DFT results

PBE predicts that ordered GeS0.5Te0.5 in Pm, no. 6 (+1.6% biaxial strain in the (001) plane) has a lowest optical phonon at the zone centre (negative if imaginary) of 55.38 cm⁻¹. PBEsol gives GaScO3 in R-3 (on the lattice of GaAlO3) a mean distance to the nearest neighbour of 1.869 Å and a mean distance from the Sc site to its 6 nearest neighbours of 2.016 Å. LDA gives Ti2ZrGeO8 in P2, no. 3 (+3% uniaxial strain along [010]) an energy relative to the unstrained cell of 5.204 meV/atom and a uniaxial stress, positive in tension of 4.898 GPa. r²SCAN predicts that LiHSbNbO6 in R3, no. 146 has a volume of 9.6 Å³ per atom. r²SCAN gives TaCoSr4O8 in Cmmm, no. 65 a largest spin moment on one atom of 0.000 μB. PBEsol predicts that 2H-NbLiS2 (-1.2% uniaxial strain along [11-20]) has a mean transverse strain of 0.275 %. r²SCAN predicts that rock-salt CsCl in Fm-3m, no. 225 has a volume of 43.0 Å³ per atom. Experimentally, it has a volume of 43.24 Å³/atom (diffraction). HSE06@PBE gives Ga3P2As in P3m1, no. 156 (+1.5% shear strain between [11-20] and [0001]) a computed smallest direct gap of 2.087 eV. PBEsol+U predicts that SnLi8O6 in P6_3cm, no. 185 has a hole mass (harmonic mean over directions) of 1.962 m_e. HSE06@PBE gives orthorhombic GeS in Pnma, no. 62 (+1% uniaxial strain along [010]) a computed smallest direct gap of 1.834 eV. When unstrained GeS (Pnma) is measured, the smallest direct gap is 1.6 eV (single crystal, room-temperature absorption). GLLB-SC gives AlBN2 in P3m1, no. 156 (+3% biaxial strain in the (0001) plane, other dimensions held) a hole mass (harmonic mean over directions) of 0.809 m_e. PBEsol predicts that RuIrSi4 in R-3m has a formation energy of -0.43 eV per atom. r²SCAN gives Al3Cu in I4/mmm, no. 139 a density of states within about 0.2 eV of the Fermi level of 0.323 states/eV per atom and a mean Fermi velocity of 13.18 10⁵ m/s. rev-vdW-DF2 predicts that Sn6S5Se in Amm2 (remark: doubtful: the gap is so narrow that the bands may be inverted) has a hole mass (harmonic mean over directions) of 0.106 m_e. optB88-vdW predicts that Co3Pd2MoSi3 in Amm2, no. 38 has a density of states within about 0.2 eV of the Fermi level of 0.747 states/eV per atom. PBEsol predicts that ordered PbZr0.5Ti0.5O3 in P4mm, no. 99 (-1% biaxial strain in the (001) plane) has a volume of 13.4 Å³ per atom. PBEsol gives MoNbN2 in Cm, no. 8 a formation energy of -0.94 eV per atom. PBE gives Ni5YSb in Pnma, no. 62 a largest spin moment on one atom of 0.000 μB. PET-OMAD-S (machine-learned potential) predicts that Nb2MoCN2 in P3m1, no. 156 has a formation energy of -0.73 eV per atom. PBEsol predicts that NiBiSc2O6 in R3, no. 146 has a density of states within about 0.2 eV of the Fermi level of 0.412 states/eV per atom, a spin polarisation near the Fermi level of 99.87 % and a largest spin moment on one atom of 0.778 μB. PBE predicts that ordered In0.25Al0.75P0.5As0.5 in Pm, no. 6 (+2.4% biaxial strain in the (001) plane) has a longest distance from Al to its first shell of neighbours of 2.508 Å and a strain normal to the (001) plane of -1.190 %. PET-OMat-S (machine-learned potential) predicts that In3GaAlN5 in R3m has a shear modulus (Hill average) of 66.72 GPa, a Young's modulus (Hill average) of 172.1 GPa, an elastic constant C11 of 234.7 GPa, an elastic constant C12 of 85.66 GPa, an elastic constant C13 of 73.21 GPa and an elastic constant C33 of 295.1 GPa. r²SCAN predicts that Co3PtGe2Si2 in Pm, no. 6 has a density of states within about 0.2 eV of the Fermi level of 0.358 states/eV per atom. r2SCAN+rVV10 predicts that 2H-TaS2 has a lowest optical phonon at the zone centre (negative if imaginary) of 25.27 cm⁻¹.